DFT results

CdCl2-type NiCl2 [R-3m]; LDA+U; maximum spin magnetic moment on a single atom: 1.657 μ_B; vs expt.: ordered moment 2.11 μB (for Ni)
GaAl4Sb5 [Imm2]; PET-MAD-S 1.6 (machine-learned potential); cell volume per atom: 29.4 A^3/atom
TiGeSi [P21/c], (010) face, t_film = 4.9 Å; DFT (r2SCAN); DOS near EF (about ±0.2 eV): 0.578 states/eV per atom
SnSi3O8 [C2], neutral V_O (site 2 of 4), 24 atoms/cell; SCAN; computed largest Eg near the Fermi energy: 3.736 eV; computed gap between the highest occupied and lowest unoccupied levels: 3.736 eV
NaFeO2 [P41212]; DFT-PBEsol (remark: doubtful); computed largest Eg near the Fermi energy: 1.402 eV; computed gap between the highest occupied and lowest unoccupied levels: 1.402 eV
Ti3Ta3C4N2 [P4mm]; DFT-PBE; DOS near EF (about ±0.4 eV): 0.360 states/eV per atom
ScZnInO4 [R3m], neutral V_O (next to 1 Sc and 3 Zn), 28-site supercell, all Δμ = 0 relative to the elemental phases; MACE-MPA-0 (machine-learned potential); formation energy: 5.00 eV
B1 ZnO, neutral V_Zn, 32 atoms/cell; DFT (r2SCAN); computed largest Eg near the Fermi energy: 1.547 eV; computed gap between the highest occupied and lowest unoccupied levels: 0.000 eV; vs expt.: undoped ZnO (P63mc): band gap 3.2 eV (bulk)
Sn2SiC [Pmn21]; DFT-PBEsol; cell volume per atom: 18.7 A^3/atom
InAlB4N6 [Cm], neutral V_B (site 2 of 4), 36-site supercell, all Δμ = 0 relative to the elemental phases; SevenNet-0 (machine-learned potential); formation energy: 2.98 eV
SnPtS4 [C2/m]; PET-OMat-S (machine-learned potential) (remark: doubtful: it includes the strain energy of another functional's geometry); formation energy from the elements: -0.37 eV atom⁻¹
WNbS3Te [P3m1], Fe_Nb, on 1 of 4 sublattice sites; PBE+D3(BJ) (remark: doubtful); DOS near EF (about ±0.4 eV): 0.264 states/eV per atom
ZrTiN2 [P4/mmm], (110) surface, 11.1 Å film; DFT-PBE; surface formation energy: 1.22 J/m²
rutile-type SiO2, neutral V_Si, 24 atoms/cell; LDA (VWN) (remark: doubtful: the moment doesn't fit the electron count, so bands are partly filled on this k-mesh); net magnetic moment of the simulation cell (spin only): 2.973 μ_B; maximum spin magnetic moment on a single atom: 0.425 μ_B
Ni2GeSi [Pmc21], (010) surface, 5.7 Å film; DFT-PBE; work function φ: 4.41 eV
GeSiO4 [C2221], N_O (site 1 of 2), on 1 of 16 sublattice sites; PBE0@PBE; computed gap between the highest occupied and lowest unoccupied levels: 3.764 eV; net magnetic moment of the simulation cell (spin only): 1 μ_B; maximum spin magnetic moment on a single atom: 0.295 μ_B